Computed values

Pd$_7$In [#139], +3% uniaxial strain along [100], other dimensions held by r2SCAN meta-GGA → average distance from each atom to its closest neighbor 2.790 angstrom, minimum first-shell distance around Pd 2.780 angstrom, maximum first-shell bond length around palladium 2.854 angstrom
V4In2CO [P-3m1] by DFT (PBEsol) → bulk modulus 151 GPa
SrCdH$_2$O$_2$F$_2$ [#6], on the lattice of CaCdH2O2F2 by HSE06 hybrid DFT → theoretical lowest direct band-gap energy E$_{dir}$ 5.206 eV
TiZrCu$_2$ [#99] by r2SCAN meta-GGA → formation enthalpy -0.12 eV/atom
KNaGe$_2$H$_6$ [#6] by SG4 → v$_t$ (polycrystal) 1.830 km s⁻¹, Debye temperature from elastic wave velocities 247.6 K
LiSO$_3$F [#12] by HSE06+D3(BJ) → cell volume per atom 12.6 Å3/atom [observed: volume 13.50 Å³/atom (diffraction)]
HfZr$_2$VN$_4$ [#10] by r2SCAN meta-GGA → theoretical band gap 0.00 eV
CsKH$_2$ [#160] by HSE06 hybrid DFT → theoretical band gap 3.68 eV
AlGaS$_2$F$_2$ [#6] by rVV10 → cell volume per atom 19.5 Å3/atom
CsCl-type FeSi by PBEsol+DMFT → largest screened d-shell local moment in the paramagnetic phase 0.119 μB, largest unscreened (instantaneous) d-shell local moment 1.553 μB, mass enhancement factor 1.303
HfTe [I41md] by DFT (PBEsol) (remark: without LO-TO splitting) → highest Γ-point phonon frequency 187 1/cm
InGa4P5 [R3m], +2% uniaxial strain along [0001], other dimensions held by HSE06 hybrid DFT → theoretical lowest direct band-gap energy E$_{dir}$ 1.844 eV